Calculated properties

We ran DFT (r2SCAN) on a (100)-oriented film of KMgBi (~7 Å thick, indexed on the ordered crystal's axes, outermost K replaced by Tl) and found that its electron affinity χ is 4.09 eV. When a two-dimensional structure of GeP [C2/m] (layer count 2) is calculated with PBE+D3, the electron affinity χ is 4.40 eV. When a two-dimensional structure of Sb<sub>4</sub>Se<sub>3</sub>S<sub>3</sub> [P2/m] (layer count 2) is calculated with hybrid DFT (HSE06), the electron affinity χ is 4.90 eV. We ran HSE06@PBE on SiGe (001) [Pmma] (H-capped slab of thickness 22.4 Å) and found that its electron affinity χ is 3.56 eV. We ran DFT (PBEsol) on anatase-type ZrO<sub>2</sub> (110) (4.2-Å-thick slab) and found that its electron affinity χ is 2.56 eV. In experiments on ZrO2 (phase not stated), the electron affinity is 2.4 eV. We ran HSE06@PBE on Ga<sub>3</sub>PAs<sub>2</sub> (10-10) [P6<sub>3</sub>mc] (10.2-Å-thick slab) and found that its electron affinity χ is 3.59 eV. When the (010) surface of α-PbO2-type GeO2 [Pbcn] (5.4 Å film) is calculated with WC, the electron affinity χ is 6.12 eV. We ran HSE06@PBE on LiCaP (10-10) [P-62m] (12.0-Å-thick slab) and found that its electron affinity χ is 1.72 eV. We ran PBE+D4 on CsRbGa<sub>2</sub>S<sub>4</sub> (100) [C2] (17.7-Å-thick slab) and found that its electron affinity χ is 2.37 eV. When the (11-20) surface of AlBN2 [P3m1] (7.1 Å film) is calculated with DFT (PBE), the electron affinity χ is 2.48 eV. When InGa<sub>2</sub>Al<sub>2</sub>Sb<sub>5</sub> (11-20) [R3m] (8.8-Å-thick slab) is calculated with DFT (PBE), the electron affinity χ is 3.99 eV. When HfZrTi<sub>2</sub>O<sub>8</sub> (100) [I-4m2] (10.2-Å-thick slab) is calculated with hybrid DFT (HSE06), the electron affinity χ is 3.54 eV. When a two-dimensional structure of CuCl [P4<sub>2</sub>/ncm] (layer count 2) is calculated with DFT (LDA), the electron affinity χ is 3.84 eV. We ran DFT (PBE) on Ti<sub>2</sub>N<sub>2</sub>O (010) [Cmc2<sub>1</sub>] (6.1-Å-thick slab) and found that its electron affinity χ is 2.76 eV. We ran HSE06@PBE on the (010) surface of CaCdS2O8 [Amm2] (10.4 Å film) and found that its electron affinity χ is 3.32 eV. When LaTaO<sub>4</sub> (010) [Cmc2<sub>1</sub>] (15.0-Å-thick slab) is calculated with DFT (PBE), the electron affinity χ is 2.79 eV. We ran DFT (r2SCAN) on NaLiCl<sub>2</sub> (11-20) [R-3m] (7.5-Å-thick slab) and found that its electron affinity χ is 1.29 eV. We ran HSE06@PBE on the point defect Se<sub>Cl</sub> (next to 1 Mg and 2 Zn) in a sheet of Mg<sub>2</sub>ZnCl<sub>6</sub> (on 1 of 18 sublattice sites) (remark: doubtful) and found that its electron affinity χ is 6.30 eV. We ran DFT (PBEsol) on diamond-cubic Ge (001) (H-capped slab of thickness 7.1 Å) and found that its electron affinity χ is 3.46 eV. When the (110) surface of MgLiBi [F-43m] (4.6 Å film) is calculated with rSCAN (remark: doubtful: the cells may differ in a second way, such as a distortion that only some of them made, so their differences needn't come from the stated change), the electron affinity χ is 3.13 eV. We ran DFT (LDA) on MgCd<sub>2</sub>ZnO<sub>4</sub> (11-20) [P3m1] (6.8-Å-thick slab) and found that its electron affinity χ is 4.75 eV. When β-NaFeO2-type ZnGeN<sub>2</sub> (100) (8.3-Å-thick slab) is calculated with HSE06@PBE, the electron affinity χ is 4.21 eV. We ran DFT (PBE) on In<sub>4</sub>AlP<sub>3</sub>As<sub>2</sub> (11-20) [R3m] (6.2-Å-thick slab) and found that its electron affinity χ is 4.52 eV. When the (010) surface of MgCd3S2Se2 [Cm] (10.5 Å film) is calculated with PBEsol+D3, the electron affinity χ is 4.28 eV. We ran DFT (r2SCAN) on the point defect Si<sub>B</sub> in a sheet of BN (on 1 of 16 sublattice sites) (remark: doubtful) and found that its electron affinity χ is 2.38 eV. When a two-dimensional structure of orthorhombic GeS (layer count 2) is calculated with vdW-DF, the electron affinity χ is 3.46 eV. Experiment gives GeS (Pnma) an electron affinity of 4.11 eV (photoemission ionisation energy minus band gap). We ran vdW-DF-C09 on a two-dimensional structure of HfPt<sub>2</sub>SSe<sub>5</sub> [Cm] (layer count 2) (remark: doubtful: the cells may differ in a second way, such as a distortion that only some of them made, so their differences needn't come from the stated change) and found that its electron affinity χ is 4.90 eV. When Al<sub>2</sub>AsP (11-20) [P3m1] (5.9-Å-thick slab) is calculated with DFT (PBE), the electron affinity χ is 4.57 eV. We ran revPBE+D3(BJ) on Ruddlesden-Popper Ba<sub>2</sub>PbO<sub>4</sub> (001) [I4/mmm] (6.7-Å-thick slab) and found that its electron affinity χ is 2.09 eV. We ran HSEsol on a sheet of Bi2Te3 [R-3m] (1 layer) and found that its electron affinity χ is 4.28 eV. When Bi2Te3 (R-3m) is measured, the electron affinity is 5.2 eV. We ran DFT (PBEsol) on CdZnTe<sub>2</sub> (11-20) [P3m1] (8.8-Å-thick slab) and found that its electron affinity χ is 3.55 eV. We ran LAK on a two-dimensional structure of Bi<sub>2</sub>S<sub>3</sub> and found that its electron affinity χ is 5.09 eV.